| Crystal | Symmetry | Case | Theory | Result | lab value |
|---|---|---|---|---|---|
| niobium dioxide | Fm-3m | at 6 GPa | optB88-vdW | cell volume per atom 10.3 A^3/atom | NbO2 (I41/a) at ambient pressure: volume = 11.71 Å³/atom (diffraction) |
| BiSb3S6 | R3m | - | PBE+D3(BJ) | cell volume per atom 24.1 A^3/atom | - |
| Cu3AgCo | I4mm | +1.6% biaxial strain in the (001) plane, other dimensions held | PBEsol | density of states within about 0.2 eV of the Fermi energy 0.712 states/eV per atom; DOS spin polarization near EF -61.19 %; maximum site-projected spin moment 1.593 μ_B; energy difference ΔE with respect to the unstrained lattice 6.232 meV/atom; average in-plane stress (tensile positive) 5.148 GPa | - |
| PtRu2Nb | Fm-3m | - | r²SCAN | density of states within about 0.2 eV of the Fermi energy 1.304 states/eV per atom; average vF 3.206 10⁵ m/s | - |
| NaH6TeO6F | R3 | -2.4% uniaxial strain along [0001] | PBE | mean lateral strain ε_lat 0.924 % | - |
| Cr3WO12 | Pmm2 | on the lattice of WRe3O12 | rVV10 | magnetic moment 0.02 μB per atom | - |
| 4H-silicon carbide | - | -1.2% biaxial strain in the (0001) plane | PBE | lowest zone-centre optic mode frequency (negative when imaginary) 190.6 cm⁻¹; ε∞ (isotropic average) 7.080 | unstrained SiC (4H, P63mc): electronic permittivity = 6.56 (in the basal plane) |
| AlBN2 | P3m1 | - | HSE06@PBE | computed direct band gap 5.762 eV | - |
| NiMnP2S6 | - | free-standing 2D crystal, -1% uniaxial strain along a shortest lattice vector | PBE | maximum site-projected spin moment 4.288 μ_B; energy difference ΔE with respect to the unstrained lattice 0.689 meV/atom; uniaxial membrane stress (negative in compression) -0.679 N/m | - |
| beta-Fe2PO5 | - | - | r²SCAN | magnetic moment 0.00 μB per atom | - |
| HfWO5 | I4mm | - | LDA | cell volume per atom 18.8 A^3/atom | - |
| VFeS2Se2 | P-6m2 | on the lattice of FeTaS2Se2 | LDA | density of states within about 0.2 eV of the Fermi energy 0.763 states/eV per atom; DOS spin polarization near EF -37.15 %; maximum site-projected spin moment 1.555 μ_B | - |